Computed values

Compound	Symmetry	System	Functional	Remark	Result	observed
L10 NiZn	P4/mmm	-	DFT-PBEsol	without LO-TO splitting	highest Γ-point phonon frequency 278 1/cm	-
HgCl	I4/mmm	lattice fixed to that of HgBr	PET-OMAD-S+D3(BJ) (machine-learned potential)	without LO-TO splitting	highest Γ-point phonon frequency 258 1/cm	unstrained HgCl (I4/mmm): highest zone-centre phonon = 275 cm⁻¹ (Raman scattering)
TaWSe2Te2	P-6m2	-	PBE+D3(BJ)	-	calculated density 9.640 g/cm^3; mean nearest-neighbor separation 2.668 Å; cell parameter a 3.386 Å; unit-cell parameter c 13.49 Å; mean distance d_avg of the 6 nearest atoms from the W site 2.556 Å	-
hexagonal NbSi2	-	-	r2SCAN+rVV10	-	DOS within ~0.2 eV of E_F 0.364 states/eV per atom	-
InGaP2	P3m1	-	PET-MAD-S 1.6 (machine-learned potential)	-	formation energy per atom -0.40 eV/atom	-
TiCuAl2	R3m	-	EAM (force field)	-	bulk modulus B 83 GPa	-
Fe3NiSi	P2_13	ε_biax = +3.6% in the (001) plane	DFT-PBEsol	-	DOS within ~0.4 eV of E_F 0.931 states/eV per atom; spin polarization P close to the Fermi level -31.04 %; largest single-site spin moment (m_max) 2.249 μB; energy difference ΔE with respect to the unstrained lattice 26.35 meV/atom; ⟨σ_∥⟩ (tension positive) 10.21 GPa	-
Ge3Si3N8	R3	-3.6% uniaxial deformation along [0001]	MACE-MPA-0 (machine-learned potential)	-	volume 10.5 A^3/atom	-
Pb3STe2	I4/mmm	-	HSE06@PBE	-	computed E_g 0.45 eV	-
Pd2Si	Fm-3m	-	DFT-PBE	without LO-TO splitting	highest Γ-point phonon frequency 305 1/cm	-
In3Ga	Cmmm	-4.5% biaxial (100) strain at constant perpendicular cell length	DFT-r2SCAN	-	DOS within ~0.2 eV of E_F 0.380 states/eV per atom; ⟨σ_∥⟩ (tension positive) -6.180 GPa	-
As2I2F11	C2	-	r2SCAN+D3(BJ)	-	formation energy per atom -1.99 eV/atom	-
TiCrBi	P-62m	-	rev-vdW-DF2	doubtful	DOS within ~0.2 eV of E_F 0.824 states/eV per atom; spin polarization P close to the Fermi level 35.59 %; largest single-site spin moment (m_max) 2.944 μB	-
BaSrW2O8	I-4	+2.25% biaxial (001) strain at constant perpendicular cell length	DFT (LDA)	-	energy difference ΔE with respect to the unstrained lattice 8.790 meV/atom; ⟨σ_∥⟩ (tension positive) 3.921 GPa	-
cubic SrTiO3	-	-	PET-OMAD-S (machine-learned potential)	-	volume 11.8 A^3/atom	volume = 11.91 Å³/atom (diffraction)
PbHgS2	R-3m	-	SevenNet-l3i5 (machine-learned potential)	-	lowest Γ-point phonon frequency excluding acoustic modes (imaginary reported as negative) 16.25 1/cm	-